First-principles data

Cd3ZnSe4 (Cm); Stillinger-Weber (force field); volume 26 Å³/atom
Pb2MoWO8 (I-4); PBE; electron effective mass 1.10 m_e
WMoN2 (P3m1), (11-20) surface, 4.3 Å film; r2SCAN (remark: doubtful: it includes the strain energy of another functional's geometry); surface energy 1.4 J/m2
SnSeS (Imma), neutral sulfur monovacancy, 24-atom host supercell, chemical potentials taken from the elemental phases; LDA (remark: doubtful: it includes the strain energy of another functional's geometry); formation energy 1.6 eV
hexagonal Ti5Si3; PBEsol; lattice constant a 7.401 Å; lattice constant c 5.070 Å [experiment: a = 7.444 Å (hexagonal)]
Li4ZrTiSi2O10 (P4mm); PBEsol; density 3.364 g/cm³; mean distance to the nearest neighbour 1.772 Å; lattice constant a 6.597 Å; lattice constant c 4.344 Å; mean distance from Ti to its nearest neighbour 1.709 Å; mean distance from Zr to its nearest neighbour 1.918 Å
In4Al3GaSe12 (R3), neutral gallium on the indium site (site 2 of 4), 40-atom simulation cell; PBE; calculated gap between filled and empty levels 0.000 eV
Li3NbS4 (P-43m), substitutional arsenic on the sulfur site, substitution level 1/16; revPBE; calculated widest gap near the Fermi level 1.892 eV; calculated gap between filled and empty levels 0.000 eV
RuCoSi4 (C2/m); PBEsol; density of states within about 0.4 eV of the Fermi level 0.349 states/eV per atom; shear modulus (Hill average) 66.34 GPa; Young's modulus (Hill average) 178.6 GPa; Poisson's ratio (Hill average) 0.346; longitudinal speed of sound in a polycrystal 7.080 km/s; transverse speed of sound in a polycrystal 3.436 km/s
MgCdSn2O6 (R3), neutral tin monovacancy (site 2 of 2), 40-atom simulation cell; PBEsol; mean outward shift of the defect site's first shell of neighbours 0.249 Å; largest shift of a host atom 0.421 Å
AlN; PBE+D3(BJ); calculated widest gap near the Fermi level 4.175 eV; calculated gap between filled and empty levels 4.175 eV [experiment: band gap 6.2 eV (wurtzite, 298 K)]
hexagonal CdH2O2, nanosheet, 2-layer-thick film; rev-vdW-DF2; cleavage energy 0.5 J/m2
Ge7Si (Pmn21), substitutional antimony on the silicon site, substitution level 1/4; PBEsol; substitution energy 0.6 eV
LaCu2In, (110) film, about 7 Å thick, with Sc for the outermost In; PW91; density of states within about 0.2 eV of the Fermi level 1.065 states/eV per atom
Si4Ge3C (P-43m); PBE; density 3.820 g/cm³; mean distance to the nearest neighbour 2.169 Å; lattice constant a 5.299 Å; mean distance from Ge to its 4 nearest neighbours 2.394 Å; mean distance from C to its 4 nearest neighbours 2.034 Å
HfPtS2Se2 (Pm), neutral sulfur on the platinum site, 24-atom host supercell, chemical potentials taken from the elemental phases; r²SCAN+D3(BJ); formation energy 2.3 eV
Sn2Pt2SbS7 (P3m1), well-separated dopants; PBE (remark: doubtful: it includes the strain energy of another functional's geometry); interaction energy of the pair (negative for attraction) 0.564 eV
Hg4SeSTe2 (Pm); PBE (remark: doubtful: it includes the strain energy of another functional's geometry); energy of mixing from Hg2SeTe and Hg2STe in the P3m1 structure -0.365 meV/atom
Zn2SSe (Pmc21); SevenNet-l3i5+D3(BJ) (machine-learned potential); volume 21 Å³/atom
CoSi2 (R-3m), Au substituting for Co, under -1% of biaxial strain in the (111) plane, 1 in 8; LDA (remark: doubtful: it includes the strain energy of another functional's geometry); substitution energy 2.2 eV
baddeleyite (ZrO2), substitutional nitrogen on the oxygen site (4-fold site), substitution level 1/16; PBE; lattice constant a 5.160 Å; lattice constant b 5.287 Å; lattice constant c 5.405 Å; mean distance from the doped site to its 4 nearest neighbours 2.251 Å; change in volume per atom 0.629 %
wurtzite AlAs (P63mc), (11-20) facet, 6.0 Å thick layer; HSE06; calculated band gap 1.6 eV [experiment: bulk AlAs (F-43m): band gap 2.16 eV]
CsLuS2 (R-3m), (11-20) facet, 4.0 Å thick layer; PBEsol; ionization potential 5.1 eV
Li4OI2, neutral I vacancy in a sheet, 28-atom cell; LDA (remark: doubtful); work function 3.0 eV
In3AlN4 (Cm); LDA; mean distance from In to its 4 nearest neighbours 2.128 Å
CaMgGe (F-43m), (110) facet, 4.8 Å thick layer; PET-OMat-S (machine-learned potential); surface energy 0.6 J/m2
SnO2 (P3121), (0001) facet, 6.3 Å thick layer; r2SCAN; calculated band gap 1.9 eV [experiment: bulk SnO2 (rutile, P42/mnm): band gap 3.5 eV]
Mg3Cd2ZnSe6 (Cm), substitutional phosphorus on the selenium site (site 5 of 6), 5.56% P substitution; LDA+U (remark: doubtful: the moment doesn't fit the electron count, so bands are partly filled on this k-mesh); net spin moment of the cell 0.824 μB; largest spin moment on one atom 0.178 μB
Zn2Cd3S3Se2 (Cm); PET-OMat-S (machine-learned potential); bulk modulus 54 GPa
hcp Ir (P63/mmc), (0001) facet, 6.7 Å thick layer; r2SCAN; work function 5.8 eV [experiment: Ir (fcc, Fm-3m): work function 5.27 eV (298 K)]
Te3Se5 (Pm-3m); PBE+D3; formation energy 0.1 eV/atom
ScNbN2O (Cmmm); HSEsol; calculated band gap 2.1 eV